First-principles data

Formula & Symmetry & System & measured & Functional & Remark & Result \\
\hline
Ta$_2$Zr & I4/mmm, No. 139 & - & - & DFT (PBEsol) & - & volume per atom 19.2 Å³ per atom \\
BN & P-6m2 & sheet, 4 layers & BN (P-6m2): optical gap = 5.83 eV (film, 1 layer, UV-vis absorption) & HSE06@PBE & - & computed electronic band gap 5.68 eV \\
β-MoSi2 & P6222 & (11-20) surface, 6.1 Å film & MoSi2 (I4/mmm): work function = 4.73 eV & DFT-LDA & - & work function φ 4.69 eV \\
Pt$_3$Ru$_5$ & C2, No. 5 & Au$_{Pt}$ (site 1 of 2), doped with 16.7% gold & - & DFT (PBEsol) & - & unit-cell edge length a 9.180 Å; length of lattice vector b 4.714 Å; cell parameter along the c axis 5.464 Å; ⟨d$_{NN}$⟩ (dopant site, 12-fold coordination) 2.749 Å; relative variation of the volume per atom 0.825 % \\
Al$_5$Mg & C2/m, No. 12 & - & - & BLYP & - & density of states within about 0.4 eV of the Fermi energy 0.406 states/eV per atom \\
Sc$_4$YN$_5$ & I4/m, No. 87 & - & - & DFT (r2SCAN) & doubtful & electron effective mass 0.24 mₑ \\
AlFe & Pm$\bar{3}$m, No. 221 & - & a = 2.909 Å (CsCl type), density = 5.6 g/cm³ & DFT (PBE) & - & unit-cell edge length a 2.874 Å; density 5.795 g cm⁻³; mean distance to the closest neighbouring atom 2.489 Å; minimum distance between any two atoms 2.489 Å \\
Pd$_2$LiSb(110) surface & Fm$\bar{3}$m, No. 225 & d$_{slab}$ = 11.3 Å & - & DFT (PBE) & - & work function φ 4.21 eV \\